As measured, NiSi2 (Fm-3m) has a volume of 13.17 Å³/atom (diffraction). When NiSi2 (Fm-3m) is calculated with DFT-PBEsol, the volume is 13.0 Å³/atom.

As measured, unstrained ZnTe (F-43m) has a volume of 28.22 Å³/atom (diffraction). We ran Stillinger-Weber (force field) on ZnTe (F-43m) (+1.2% biaxial strain in the (001) plane) and found that its volume is 28.7 Å³/atom.

When MgCdZn4O6 (R3) is calculated with CHGNet 0.3.0 (machine-learned potential), the elastic constant C44 is 26.20 GPa, the Poisson's ratio (Hill average) is 0.386, the longitudinal speed of sound in a polycrystal is 5.302 km/s, the transverse speed of sound in a polycrystal is 2.289 km/s and the elastic Debye temperature is 326.8 K.

We ran DFT-PBE on an isolated sheet of SnBiSbTe$_{4}$ (+1% uniaxial strain in its plane, at right angles to a shortest lattice vector) and found that its ionization potential is 5.13 eV.

We ran MACE-MPA-0 (machine-learned potential) on Mg2Zn5O7 (R3m) (remark: without LO-TO splitting) and found that its highest zone-center phonon is 552 cm-1.

When AlBN$_{2}$ (Pmc2$_{1}$, orthorhombic) (+1% uniaxial strain along [100]) is calculated with CHGNet 0.3.0+D3(BJ) (machine-learned potential), the volume is 8.0 Å³/atom.

When MnFePt (Fmm2, orthorhombic) (on the lattice of MnFeNi) is calculated with DFT-PBE, the mean distance to the nearest neighbour is 2.390 Å and the mean distance from the Pt site to its 12 nearest neighbours is 2.554 Å.

We ran GFN1-xTB (tight binding) on Ru$_{3}$IrO$_{8}$ (Cmmm, orthorhombic) (+2% biaxial strain in the (010) plane) and found that its volume is 11.1 Å³/atom.

As measured, Ga2O3 (β, C2/m) has a smallest direct gap of 4.9 eV (ARPES). When Ga2O3 (Cc) is calculated with DFT (LDA), the calculated smallest direct gap is 2.633 eV.

We ran DFT-PBE on CdZnS$_{2}$ (P$\bar{4}$m2, tetragonal) (-1.5% biaxial strain in the (001) plane) and found that its volume is 22.7 Å³/atom.

We ran PET-OMat-S (machine-learned potential) on Hf$_{3}$W$_{3}$C$_{5}$ (Cm, monoclinic) and found that its volume is 12.3 Å³/atom.

Measurements on Si3N4 (P63/m) find a volume of 10.39 Å³/atom (150 K, diffraction). When β-silicon nitride is calculated with DFT-PBE, the volume is 10.6 Å³/atom.

We ran DFT-PBE on NaBeAs (F$\bar{4}$3m, cubic) and found that its electron effective mass is 0.37 m_e.

We ran DFT-PBEsol on In$_{2}$CeAs$_{2}$ (P$\bar{3}$m1, trigonal) and found that its magnetic moment is 0.23 μB/atom.

We ran DFT-PBE on silver plumbite (C2/c, monoclinic) (-3% biaxial strain in the (001) plane) and found that its energy relative to the unstrained cell is 4.933 meV/atom and its mean in-plane stress, positive in tension is -1.298 GPa.

When CoNi$_{2}$Cu$_{2}$ (R3m, rhombohedral) (-1.5% biaxial strain in the (0001) plane) is calculated with DFT-r2SCAN, the lattice constant a is 2.439 Å, the lattice constant c is 31.09 Å, the density is 9.433 g/cm³, the mean distance to the nearest neighbour is 2.439 Å, the shortest distance from Cu to its first shell of neighbours is 2.439 Å and the longest distance from Cu to its first shell of neighbours is 2.550 Å.

We ran DFT-PBEsol on Cd$_{4}$S$_{2}$SeTe (Pm, monoclinic) (at 0.5 GPa) and found that its calculated band gap is 0.23 eV.

When a sheet of Cu2WS4 (+4% uniaxial strain in its plane, at right angles to a shortest lattice vector, other dimensions held) is calculated with DFT-PBEsol, the mean distance to the nearest neighbour is 2.259 Å, the height between the outermost atoms is 2.542 Å, the shortest distance from Cu to its first shell of neighbours is 2.310 Å and the longest distance from Cu to its first shell of neighbours is 2.332 Å.

We ran DFT (LDA) on WMo (Cmmm, orthorhombic) (-1.5% biaxial strain in the (001) plane) and found that its density of states within about 0.2 eV of the Fermi level is 0.545 states/eV per atom and its mean Fermi velocity is 7.952 10⁵ m/s.

When Ti$_{5}$Ge$_{3}$ (P6$_{3}$/mcm, hexagonal) (+1% biaxial strain in the (0001) plane) is calculated with DFT-PBEsol, the strain normal to the (0001) plane is -0.385 %.

When Ni$_{3}$Al$_{4}$ (C2/m, monoclinic) is calculated with DFT-PBE, the volume is 14.4 Å³/atom.

When SrZrN$_{2}$ (R$\bar{3}$m, rhombohedral) is calculated with DFT-PBE, the lowest optical phonon at the zone centre (negative if imaginary) is 62.51 cm⁻¹.

We ran DFT-PBE on palladium monogermanide (P6$_{3}$/mmc, hexagonal) (remark: doubtful) and found that its mean Fermi velocity is 6.579 10⁵ m/s.

We ran r2SCAN+rVV10 on Ti$_{2}$SiGeN$_{4}$O$_{2}$ (P1, triclinic) and found that its calculated smallest direct gap is 2.904 eV.

We ran PBE+U on Mo$_{4}$Cr$_{2}$InO$_{17}$ (P$\bar{3}$m1, trigonal) and found that its largest spin moment on one atom is 2.080 μB.

When Li2ZrWO6 (R3) is calculated with LDA+U, the calculated band gap is 3.10 eV.

We ran DFT-PBEsol on Zr3Fe4Sb2 (P-62m) (remark: doubtful: the average over energy may be far from the value at the Fermi level itself, and can even change the other way) and found that its density of states within about 0.2 eV of the Fermi level is 0.820 states/eV per atom.

Experiment gives GaAs (zincblende, F-43m) a bulk modulus of 74.8 GPa. When 2H-gallium arsenide is calculated with DFT (LDA), the bulk modulus is 76 GPa.

When MoSnS$_{4}$ (Cmmm, orthorhombic) is calculated with DFT-PBEsol, the formation energy is -0.32 eV/atom.

We ran DFT-PBEsol on an isolated sheet of WMoTe$_{4}$ and found that its density of states within about 0.2 eV of the Fermi level is 0.199 states/eV per atom.

We ran DFT-PBE on Hf$_{2}$SiN$_{4}$ (Cc, monoclinic) and found that its density is 8.807 g/cm³, its mean distance to the nearest neighbour is 1.885 Å, its lattice constant a is 6.756 Å, its lattice constant b is 10.48 Å, its lattice constant c is 5.765 Å and its β of the conventional cell is 125.4 °.

When GdZn$_{2}$Ge (Pnma, orthorhombic) is calculated with PBE+U, the calculated gap between filled and empty bands at the mesh's k-points, which can be wider than the band gap (0 if under 0.1 eV) is 0.00 eV.